Simulation summary

When Mn2FeCo intermetallic in P4/mmm is calculated with SevenNet-0 (machine-learned potential), the incompressibility is 94 GPa.
When Pb3HfNb2O9 (lead hafnium niobium oxide) in Cmmm (+2% biaxial strain in the (100) plane, other dimensions held) is calculated with TPSS, the average DOS within approximately ±0.4 eV of the Fermi level is 0.312 states/eV per atom.
When W2MoSi6 (tungsten molybdenum silicide) in C222 (+0.5% uniaxial strain along [001]) is calculated with CHGNet 0.3.0 (machine-learned potential), the elastic strain energy is 0.094 meV/atom and the uniaxial stress (tension positive) is 0.448 GPa.
We ran r²SCAN on CrW2CN2 in Amm2 and found that its V/N is 9.6 Å³/atom.
We ran PBEsol on Be2Ge (beryllium germanide) in Fm-3m (+0.75% biaxial strain in the (110) plane) and found that its density is 3.925 g/cc, its average nearest-neighbour interatomic distance is 2.314 angstrom, its shortest Be–neighbor distance in the first coordination shell is 2.314 angstrom, its longest Be–X distance (X = first-shell neighbor) is 2.322 angstrom and its out-of-plane strain normal to (110) is -0.397 %.
When α-PbO2-type germanium dioxide is calculated with PBE, the heat of formation is -1.58 eV/atom. In the lab, GeO2 (amorphous) shows a formation enthalpy of -128.4 kcal/mol (298 K).
When TaNbN2 (tantalum niobium nitride) in P-6m2 is calculated with PET-OMat-S (machine-learned potential), the V/N is 11.0 Å³/atom.
When Nb6CrAs4 (niobium chromium arsenide) in C2/m is calculated with PBE, the heat of formation is -0.44 eV/atom.
We ran PBE0 on Ba2LaRuO6 (barium lanthanum ruthenium oxide) in R-3 and found that its maximum site-projected spin moment is 1.718 μ_B. Experiment gives Ba2LaRuO6 (P-1) an ordered moment of 1.96 μB (powder, for Ru, neutron diffraction).
We ran MACE-MPA-0 (machine-learned potential) on ruthenium (+1.12% shear strain between [0001] and [1-100]) and found that its frequency of the lowest Γ-point optical mode (negative values denote imaginary frequencies) is 178.6 1/cm.
When Ge5SiN8 in I-4 is calculated with HSE06@PBE, the calculated minimum direct band gap is 4.046 eV.
We ran PBE0@PBE on GeSi5N8 in Pm and found that its calculated E_gap is 6.18 eV.